crystal	symmetry	case	method	remark	result	experiment
cubic Pb2ZrSnO6 (lead zirconium tin oxide)	Fm-3m	-	PBE	-	highest Gamma-point phonon wavenumber of the calculated cell 780.8 cm-1	-
triclinic SnGeBi2Te5	P1	-	PET-OMAD-S (machine-learned potential)	-	heat of formation -0.2 eV per atom	-
monoclinic GeSi2N4	P21/m	neutral Si vacancy (site 2 of 2), 28-atom host supercell, chemical potentials taken from the elemental phases	PBEsol	-	defect formation energy 11.9 eV	-
tetragonal LaIrSi3 (lanthanum iridium silicide)	I4mm	-	MACE-MPA-0 (machine-learned potential)	-	mean atomic volume 18 Å³ per atom	volume 18.04 Å³/atom (diffraction)
LiGaCl4	C2/m	-	PET-OMAD-S+D3(BJ) (machine-learned potential)	-	mean atomic volume 20 Å³ per atom	-
tetragonal intermetallic PtCuAl2	P4/mmm	-	PET-OMat-S (machine-learned potential)	-	bulk modulus 151 GPa	-
rhombohedral intermetallic La2Al3Ru	R-3m	-	PBE	-	heat of formation -0.5 eV per atom	-
layered α-lithium aluminum oxide	-	Pb dopant on an Al site, biaxial ε_∥ = -0.75% in (0001) ({111} in cubic indices), 1/7 substitution	AM05	doubtful: it includes the strain energy of another functional's geometry	substitutional energy 9.9 eV	-
orthorhombic InAlGaAs3 (indium aluminum gallium arsenide)	C2221	(110) slab, 16.5 Å thick film	PBEsol	-	ionization potential 4.7 eV	-
Nb2AsP	Imm2	(010) surface, 8.5 Å film	CHGNet 0.3.0 (machine-learned potential)	-	E_surf 1.5 J m-2	-
intermetallic Fe3Pt	-	(111) slab, t ≈ 9 Å, outermost Fe atoms replaced with Ni	PBE	-	magnetic moment per atom 1.5 μB per atom	-
CuPt-type GaInAs2	-	(11-20) slab, 8.3 Å thick film	PBEsol	-	E_surf 0.5 J m-2	-